Computed values

Crystal & Space group & Case & Theory & Remark & Calculated band-gap energy [eV] & expt. \\
\hline
Rh$_{2}$ZnIn$_{5}$ intermetallic & P4$_{2}$/m, tetragonal & (001) surface plane, t$_{film}$ = 10.7 Å & DFT-r2SCAN & - & 0.00 & - \\
La3NbO7 & Cmcm & - & CAM-B3LYP & - & 7.61 & La3NbO7 (phase not stated): band gap 3.9 eV (powder) \\
tin sulfide (Sn$_{5}$S$_{6}$) & C2/m, monoclinic & (110) surface plane, t$_{film}$ = 11.8 Å & HISS & doubtful: the cells may differ in a second way, such as a distortion that only some of them made, so their differences needn't come from the stated change & 1.65 & - \\
ScAlO$_{3}$ perovskite & Pnma, orthorhombic & - & DFT-r2SCAN & - & 5.19 & - \\
KRuO3 & R-3m & (10-11) surface, 8.9 Å film & DFT-HSE06 & doubtful & 0.60 & - \\
tungsten molybdenum oxide (WMo$_{2}$O$_{6}$) & P4$_{2}$/mnm, tetragonal & (001) surface plane, t$_{film}$ = 16.2 Å & DFT-HSE06 & - & 0.00 & - \\
Ir$_{2}$Cu$_{2}$S$_{3}$O$_{3}$ & Cm, monoclinic & - & DFT (LDA) & - & 0.00 & - \\
Ag$_{5}$Sn intermetallic & R32, rhombohedral & - & DFT-HSE06 & - & 0.00 & - \\
Sb2SeTe2 & P2/m & sheet, 3 layers & r2SCAN+D3(BJ) & - & 0.44 & bulk Sb2SeTe2 (alloy, R-3m): band gap 0.42 eV (98 K, FTIR) \\
CuGe$_{2}$As$_{3}$ & Cc, monoclinic & (010) surface plane, t$_{film}$ = 17.8 Å & DFT-r2SCAN & - & 0.00 & - \\
Yb$_{2}$Si$_{2}$O$_{7}$ & - & (110)-cut slab, slab thickness of about 11 Å & DFT-r2SCAN & 4f levels left out & 4.61 & - \\
Hf$_{2}$Ga$_{2}$Al intermetallic & Fdd2, orthorhombic & (100) surface plane, t$_{film}$ = 9.3 Å & BLYP & - & 0.00 & - \\
IrRhZnIn & P-43m & - & DFT (LDA) & - & 0.00 & - \\
GeSi$_{3}$C & R-3m, rhombohedral & (11-20) surface plane, t$_{film}$ = 7.2 Å & DFT-HSE06 & - & 0.00 & - \\
PtCu$_{2}$ intermetallic & P-3m1, trigonal & - & DFT-HSE06 & - & 0.00 & - \\
Ca$_{2}$AuBi intermetallic & Fm-3m, cubic & (110) surface plane, t$_{film}$ = 7.9 Å & DFT-HSE06 & - & 0.00 & - \\
titanium ruthenium aluminum nitride (Ti$_{4}$RuAlN$_{2}$) & P-6m2, hexagonal & (11-20) surface plane, t$_{film}$ = 5.9 Å & DFT-r2SCAN & - & 0.00 & - \\
CoIn$_{2}$ intermetallic & Fddd, orthorhombic & (010) surface plane, t$_{film}$ = 7.0 Å & DFT-HSE06 & - & 0.00 & - \\
zirconium tin sulfide (ZrSnS$_{4}$) & C2/m, monoclinic & two-dimensional structure, 1-layer slab & rev-vdW-DF2 & - & 1.32 & - \\
francium tin iodide (Fr$_{2}$SnI$_{4}$) & I4/mmm, tetragonal & (100) surface plane, t$_{film}$ = 9.2 Å & HISS+SOC & - & 1.71 & - \\
barium strontium silicide (BaSrSi$_{3}$) & Amm2, orthorhombic & - & DFT-HSE06 & - & 0.00 & - \\
CoPt$_{4}$Ni$_{4}$ intermetallic & I4/mmm, tetragonal & - & DFT-HSE06 & - & 0.00 & - \\
thallium titanium oxide (Tl$_{2}$TiO$_{3}$) & Pnma, orthorhombic & - & N12-SX & doubtful: the cells may differ in a second way, such as a distortion that only some of them made, so their differences needn't come from the stated change & 2.37 & - \\
uranium technetium carbide (UTcC$_{2}$) & Pnma, orthorhombic & (001) surface plane, t$_{film}$ = 5.5 Å & DFT-HSE06 & - & 0.00 & - \\